Within DFT-r2SCAN, the (150) surface of Pr2NiSn6 (Cmmm) (no spin) is found to have a work function Φ of 3.67 eV.

ordered MgTe0.25Se0.75 (R-3m, rhombohedral) was studied in DFT-HSE06, where its theoretical minimum direct energy gap equals 2.10 eV.

In the lab, Cu2ZnGeS4 (I-4) shows a band gap of 2.25 eV (single crystal, spectroscopic ellipsometry at room temperature). Within DD-r²SCANH with spin-orbit coupling, kesterite Cu2ZnGeS4 (I-4) is found to have a theoretical energy band gap of 2.00 eV.

Within r²SCANh, HfSrN2 (P4/nmm, tetragonal) is found to have a theoretical minimum direct energy gap of 2.63 eV, a theoretical fundamental gap including spin–orbit effects of 2.56 eV, a ρ of 7.35 g cm⁻³ and an E_hull (compound itself excluded from the hull) of -95 meV per atom.

Within DFT-HSE06, α-SrHPO4 (P-1) (carriers: electrons) is found to have a smallest principal electron effective mass (HSE06) of 0.47 m_e, a HSE06 conduction-band effective mass in the heavy-mass direction of 0.51 m_e, an assured m*_DOS,e (HSE06) of 0.49 m_e, a HSE06 conduction-band complexity factor of 1, an assured electron Fermi-surface complexity factor Nv*K* at the HSE06 level of 1 and a minimum vertical separation between the two lowest conduction bands near the CBM (HSE06) of 1.62 eV.

Within DFT-r2SCAN, RhNiTa (I4mm, tetragonal) is found to have a ρ of 13.48 g cm⁻³, an E_hull (compound itself excluded from the hull) of 49 meV per atom, an energy of cohesion of 6.45 eV per atom and a D(EF) of 0.42 per eV per atom.

Pt5Ni3 (P-3m1, trigonal) was studied in DFT-r2SCAN (remark: the magnetic order is undecided), where its site magnetic moment (max.) equals 1.07 μB, its magnetisation μ0M equals 0.42 T, its magnitude of the spin polarisation of the Fermi-level density of states equals 6 % and its ferromagnetic stabilization energy relative to the lowest competing magnetic order equals -1 meV per magnetic atom.

The (100) facet of Mo4Cu2O13 (P-1, triclinic) was studied in DFT-r2SCAN, where its E_ads(H2O) on a metal or metalloid ion equals -0.81 eV, its E_ads(CO) on a metal or metalloid ion equals -0.86 eV and its cation-site adsorption energy of CO relative to that of H2O equals -0.05 eV.